DFT results

crystal & symmetry & case & experiment & functional & remark & formation enthalpy [eV per atom] \\
\hline
TaMo3C2N2 & P-6m2, no. 187 & - & - & DFT-HSE06 & doubtful: it includes the strain energy of another functional's geometry & -0.45 \\
Pb3Zn2S2Te3 & Cm, no. 8 & - & - & r²SCAN+rVV10 & doubtful: it includes the strain energy of another functional's geometry & -0.48 \\
Hf4Zr3Ti3Rh2 & R-3m, no. 166 & - & - & PET-OMAD-S (machine-learned potential) & - & -0.23 \\
Mo5S7SeTe2 & Cm, no. 8 & free-standing 2D crystal, 1 layer & - & r²SCAN+D3(BJ) & - & -0.79 \\
Be2GeSiP4 & I-4, no. 82 & - & - & vdW-DF-cx & doubtful: it includes the strain energy of another functional's geometry & -0.35 \\
Y2ScAlO6 & R-3, no. 148 & - & - & DFT-PBEsol & - & -3.51 \\
CaTaNO2 & I4/mcm, no. 140 & - & - & MACE-MPA-0 (machine-learned potential) & - & -2.48 \\
Hg3BiI3 & Pm, no. 6 & - & - & DFT-r2SCAN & - & -0.32 \\
PtNi2Ga & I-4m2, no. 119 & - & - & optB88-vdW & doubtful: it includes the strain energy of another functional's geometry & -0.30 \\
Ca2AgN & Cmcm, no. 63 & - & - & SG4 & doubtful: it includes the strain energy of another functional's geometry & -0.57 \\
CaAuInGa & Cmc2_1, no. 36 & - & - & DFT-r2SCAN & - & -0.62 \\
K3OBr & P4/mbm, no. 127 & - & - & r²SCAN+D4 & - & -1.56 \\
In4PAs3 & Pmn2_1, no. 31 & - & - & DFT-PBEsol & - & -0.19 \\
MgBi2Te4 & R-3m & - & - & DFT (LDA) & doubtful: it includes the strain energy of another functional's geometry & -0.40 \\
Ni3In4 & C2/m, no. 12 & - & - & r²SCAN+rVV10 & doubtful: it includes the strain energy of another functional's geometry & -0.13 \\
Co3PtCu3 & R3m, no. 160 & - & - & vdW-DF2 & doubtful: it includes the strain energy of another functional's geometry & 0.19 \\
Mg4IrRhGe2 & P-6m2, no. 187 & - & - & DFT-HSE06 & doubtful: it includes the strain energy of another functional's geometry & -0.59 \\
Al2Si2S5O & Cm, no. 8 & - & - & DFT (LDA) & - & -1.21 \\
Hf2AsP & P6_3/mmc, no. 194 & - & - & r²SCAN-L & doubtful: it includes the strain energy of another functional's geometry & -1.25 \\
Mg5AuZn2 & I4/mcm, no. 140 & - & - & DFT-r2SCAN & - & -0.22 \\
La2Sc2N2O3 & Cm, no. 8 & - & - & MACE-MPA-0+D3(BJ) (machine-learned potential) & - & -2.63 \\
NbMoN & P4/nmm, no. 129 & - & - & PET-OMAD-S (machine-learned potential) & - & -0.90 \\
AgIn2SbTe2 & Cmc2_1, no. 36 & - & - & DFT-PBEsol & - & -0.11 \\
Pd10Au2SbAs & I4/mmm, no. 139 & - & - & SevenNet-l3i5 (machine-learned potential) & - & -0.22 \\
KNaPuCl6 & Cm, no. 8 & - & - & PET-OMat-S (machine-learned potential) & - & -2.02 \\
Mg2Hg2PbGe3As8 & C2, no. 5 & - & - & GAM & - & 0.08 \\
Na2CrO4 & I-42m & - & Na2CrO4 (Cmcm): formation enthalpy -1342.2 kJ/mol (298 K) & optPBE-vdW & doubtful: it includes the strain energy of another functional's geometry & -2.09 \\
WRu2Zn & P4/mmm, no. 123 & - & - & vdW-DF3-opt1 & doubtful: it includes the strain energy of another functional's geometry & -0.08 \\
Ru2IrRhCo & C2/c, no. 15 & - & - & DFT-r2SCAN & doubtful: it includes the strain energy of another functional's geometry & 0.08 \\
SrAgSbSe3 & P21/m & - & - & DFT-HSE06 & - & -0.86 \\
Cu3Au-type Pt3Sn & - & - & formation enthalpy -0.52 eV per atom (give or take 0.022, at 298 K, by direct calorimetry) & vdW-DF2 & doubtful: it includes the strain energy of another functional's geometry & -0.08 \\
YNbSi & P4/nmm, no. 129 & - & - & r²SCAN+SOC & - & -0.70 \\